First-principles data

DFT (r2SCAN) run on Cs2SiP2 [Ibam] finished: calculated density = 3.534 g/cc, average nearest-neighbor distance ⟨dNN⟩ = 2.772 angstrom, length of lattice vector a = 7.550 angstrom, lattice constant b = 14.30 angstrom, lattice parameter c = 6.194 angstrom, mean distance between the cesium site and the 10 closest atoms = 3.744 angstrom [experiment: a = 7.462, b = 14.127, c = 6.196 Å (diffraction, on the paper's own axes)]
DFT (r2SCAN) run on ZrNbSb [I4/mmm], -1% biaxial strain in the (100) plane (remark: without LO-TO splitting) finished: highest phonon wavenumber at q = 0 (without LO–TO splitting) = 245 1/cm
DFT (r2SCAN) run on TiTaW2Mo4 [R-3m] finished: electronic density of states near the Fermi level (within about 0.2 eV) = 0.574 states/eV per atom
DFT (r2SCAN) run on TiSi2C3 [P3m1], +0.5% biaxial strain in the (10-10) plane finished: softest optical mode frequency at q = 0 (negative if unstable) = 141.4 1/cm, lattice thermal conductivity at 300 K, averaged over x, y and z = 131.4 W/m·K, in-plane (⊥ c) lattice thermal conductivity at 300 K = 165.2 W/m·K, lattice thermal conductivity parallel to c (300 K) = 63.91 W/m·K, average κL at 300 K (isotopically pure) = 149.4 W/m·K
PET-OMAD-S (machine-learned potential) run on ScHfV2P2 [I4mm] finished: formation energy = -1.13 eV/atom
SevenNet-0 (machine-learned potential) run on MgZn4Te5 [R-3m] finished: softest optical mode frequency at q = 0 (negative if unstable) = -30.32 1/cm
hybrid DFT (HSE06) run on Cu6TaVTe8 [P-4m2] finished: formation energy = -0.38 eV/atom
hybrid DFT (HSE06) run on HfNi3Zn4 [I4/mmm] finished: formation energy = -0.03 eV/atom
GW (G0W0@r2SCAN) run on PbSi5C6 [P31m] finished: computed Eg = 2.80 eV
HISS run on Zr4V2C3 [P31m] finished: computed Eg = 0.00 eV
MACE-MPA-0 (machine-learned potential) run on C54-TiSi2, -3.6% biaxial strain in the (001) plane (remark: without LO-TO splitting) finished: highest phonon wavenumber at q = 0 (without LO–TO splitting) = 431 1/cm
WC run on BaAlZn2 [Fm-3m] finished: atomic volume = 22.7 Å^3/atom
MS1 run on Au5Al [P4/mmm] finished: electronic density of states near the Fermi level (within about 0.2 eV) = 0.288 states/eV per atom
DFT (r2SCAN) run on Ge7Si3 [R3m], +1.6% biaxial strain in the (11-20) plane finished: softest optical mode frequency at q = 0 (negative if unstable) = 54.96 1/cm
DFT (r2SCAN) run on LaScGeO5 [C2/c] finished: static relative permittivity = 21.3
DFT-PBEsol run on KNbO3 [R-3] finished: softest optical mode frequency at q = 0 (negative if unstable) = 114.3 1/cm, lattice thermal conductivity at 300 K, averaged over x, y and z = 3.596 W/m·K, in-plane (⊥ c) lattice thermal conductivity at 300 K = 4.434 W/m·K, lattice thermal conductivity parallel to c (300 K) = 1.920 W/m·K, average κL at 300 K (isotopically pure) = 3.602 W/m·K [experiment: KNbO3 (orthorhombic, Amm2): thermal conductivity 4 W/(m K)]
DFT (r2SCAN) run on LiNbO3-type LiTaO3, -0.8% biaxial strain in the (10-10) plane (remark: without LO-TO splitting) finished: highest phonon wavenumber at q = 0 (without LO–TO splitting) = 924 1/cm
PBEsol+DMFT run on Ta3MnS8 [R-3m] finished: maximum long-time d-shell magnetic moment in the paramagnetic phase = 3.844 μB, largest instantaneous d-shell magnetic moment = 3.975 μB
GAM run on Rb3SeF [Pm-3m] finished: formation energy = -1.58 eV/atom
GW (G0W0@r2SCAN) run on LiAgGa2S4 [I-42m], +2.4% biaxial strain in the (001) plane finished: computed lowest direct band-gap energy E_dir = 2.732 eV
PET-OMat-S (machine-learned potential) run on CuHg2GaTe3S [P1] finished: atomic volume = 29.6 Å^3/atom
DFT-PBEsol run on TaVCN [P63mc] (remark: without LO-TO splitting) finished: highest phonon wavenumber at q = 0 (without LO–TO splitting) = 729 1/cm
PET-MAD-S 1.6+D3(BJ) (machine-learned potential) run on Rb2AgAuS2 [P-6m2] finished: formation energy = -0.79 eV/atom
DFT (r2SCAN) run on Rb2Li2HfSe4 [C222] (remark: doubtful: two programs disagree under PBEsol) finished: electron effective mass = 1.12 m_e